First-principles data

NiPtAl2 (space group Fm-3m) / HSE12s / frequency of the lowest Γ-point optical mode (negative values denote imaginary frequencies) 115.9 cm⁻¹
Pt2PdSi (space group Fmmm) / DFT-PBEsol / frequency of the lowest Γ-point optical mode (negative values denote imaginary frequencies) -70.38 cm⁻¹
Cr<sub>2</sub>V<sub>3</sub>W<sub>7</sub> (space group Immm, no. 71) / BEEF-vdW / formation energy per atom -0.04 eV/atom
Ta<sub>3</sub>Te (space group Pm-3n, no. 223) / HSEsol+SOC / density of electronic states g(E) within roughly 0.2 eV on either side of the Fermi level 0.470 states/eV per atom
CaMn<sub>3</sub>O<sub>6</sub> (space group R3, no. 146) / DFT-r2SCAN (remark: doubtful) / CBM effective mass 3.52 mₑ
CdSTe<sub>2</sub>Zn<sub>2</sub> (space group I-4m2, no. 119) / MACE-MPA-0 (machine-learned potential) / compression modulus 45 GPa
CuAl2-type NiTa<sub>2</sub> (space group I4/mcm, no. 140), +3% biaxial strain in (001), no Poisson relaxation / DFT-PBEsol / frequency of the lowest Γ-point optical mode (negative values denote imaginary frequencies) 65.22 cm⁻¹
F<sub>6</sub>InSbV (space group P3, no. 143) / DFT-HSE06 (remark: doubtful: it relaxed to a cell whose proportions differ from the given one's by over 8%) / formation energy per atom -2.45 eV/atom
GeS<sub>5</sub>SeSn<sub>2</sub> (space group P3m1, no. 156) / HSE06+D3(BJ) / calculated direct gap E<sub>g</sub>,dir 1.631 eV / hole eff. mass (directional harmonic avg.) 0.664 mₑ
InVO4 (space group Cmcm) / DFT-r2SCAN / lattice parameter a 5.745 Å / b-axis lattice constant 8.523 Å / unit-cell parameter c 6.645 Å / mass per unit volume 4.691 g/cm³ / mean nearest-neighbour distance 1.776 Å / minimum distance from V to its nearest neighbors 1.659 Å; vs experiment: a = 5.765, b = 8.542, c = 6.592 Å (diffraction, on the paper's own axes); InVO4 (phase not stated): density 4.61 g/cm³ (crystalline phase)
PbCdSeTe (space group R3m) / DFT (LDA) (remark: without LO-TO splitting) / highest-frequency Γ mode without LO–TO splitting 136 cm⁻¹
HfN<sub>2</sub>Zn (space group I-42d, no. 122) / PET-MAD-S 1.6 (machine-learned potential) / formation energy per atom -1.12 eV/atom
Bi<sub>3</sub>CsMg<sub>4</sub> (space group P4/mmm, no. 123) / DFT-PBEsol / frequency of the lowest Γ-point optical mode (negative values denote imaginary frequencies) 40.77 cm⁻¹
CaGa<sub>2</sub>PtSn (space group Fmm2, no. 42) / PET-OMat-S (machine-learned potential) / volume per atom 22.0 A^3/atom
AuZn (space group Pmma), on the lattice of AuAg / BEEF-vdW / density of electronic states g(E) within roughly 0.4 eV on either side of the Fermi level 0.340 states/eV per atom / maximum zone-centre phonon frequency ω<sub>max</sub> of the modelled cell 118.7 cm⁻¹
ilmenite-type calcium metastannate / PET-OMAD-S (machine-learned potential) (remark: without LO-TO splitting) / highest-frequency Γ mode without LO–TO splitting 594 cm⁻¹